First-principles data

We ran TM on magnesium nickel boride (MgNi2B2) [I4/mmm] and found that its volume is 9.7 Å³/atom.
When AlBAs2 [P-4m2] (+1.6% [001] uniaxial strain) is calculated with MS2, the volume is 18.2 Å³/atom.
When hafnium niobium vanadium nitride (HfNb3V2N6) [P3m1] is calculated with PET-OMAD-S (machine-learned potential), the volume is 9.9 Å³/atom.
When stannous chloride [C2/m] (+1.2% equibiaxial strain in (100)) is calculated with LDA, the volume is 25.0 Å³/atom. Experiment gives unstrained SnCl2 (Pnma) a volume of 26.49 Å³/atom (diffraction).
When titanium molybdenum silicide (TiMoSi2) [C2/m] is calculated with MS-B86bl, the volume is 14.4 Å³/atom.
We ran PBEsol on magnesium zinc sulfide (Mg4ZnS5) [R-3m] and found that its volume is 17.1 Å³/atom.
When SnCd3SSe3 [R3m] (external pressure of 1 GPa) is calculated with r2SCAN, the volume is 23.0 Å³/atom.
We ran HISS on MgCdSi2P4 [I-4] (+2.4% equibiaxial strain in (001)) and found that its volume is 21.1 Å³/atom.
We ran r2SCAN on LaMo2B2N [I4/mmm] and found that its volume is 13.6 Å³/atom.
When chalcopyrite copper gallium telluride is calculated with r2SCAN, the volume is 27.3 Å³/atom.
When indium gallium aluminum phosphide (InGaAl4P6) [P3m1] (-1% equibiaxial strain in (0001)) is calculated with r2SCAN, the volume is 21.0 Å³/atom.
We ran MS-B86bl on the Zr-Ag-Al compound Zr2AgAl [P4/mmm] (+0.5% [110] uniaxial strain) and found that its volume is 19.4 Å³/atom.
When chalcopyrite AgFeSe2 [I-42d] is calculated with HISS, the volume is 24.6 Å³/atom.
We ran PBEsol on the Mn-Fe-Ga compound Mn2FeGa [F-43m] (remark: doubtful) and found that its volume is 11.4 Å³/atom.
We ran SevenNet-0 (machine-learned potential) on MoNiAl [P-6m2] and found that its volume is 13.8 Å³/atom.
When PtPdTe3Se [Cm] is calculated with rVV10, the volume is 25.0 Å³/atom.
We ran LDA on chalcopyrite ZnSnAs2 [I-42d] and found that its volume is 24.3 Å³/atom. In the lab, it shows a volume of 25.04 Å³/atom (diffraction).
We ran MACE-MPA-0 (machine-learned potential) on the Mg-Sc-Ni compound Mg2Sc2Ni [I4/mmm] (+2% equibiaxial strain in (001)) and found that its volume is 20.8 Å³/atom.
When gahnite (zinc aluminate) is calculated with vdW-DF, the volume is 10.1 Å³/atom. As measured, ZnAl2O4 (Fd-3m) has a volume of 9.46 Å³/atom (diffraction).
We ran MACE-MPA-0 (machine-learned potential) on SrCaCdAsSb [Cmc21] and found that its volume is 29.5 Å³/atom.
When Hf2ZrTiS4Se4 [P1] is calculated with r2SCAN+D3(BJ), the volume is 23.1 Å³/atom.
When YAu2Ge2 [I4/mmm] (at 3 GPa) is calculated with LDA, the volume is 18.4 Å³/atom.
When the Ni-Cu-In-Sn compound Ni2Cu2InSn [I4mm] is calculated with vdW-DF2, the volume is 16.9 Å³/atom.
When Tl2ZrF6 [P-3m1] (+1% biaxial strain in the (0001) plane) is calculated with r2SCAN, the volume is 17.5 Å³/atom.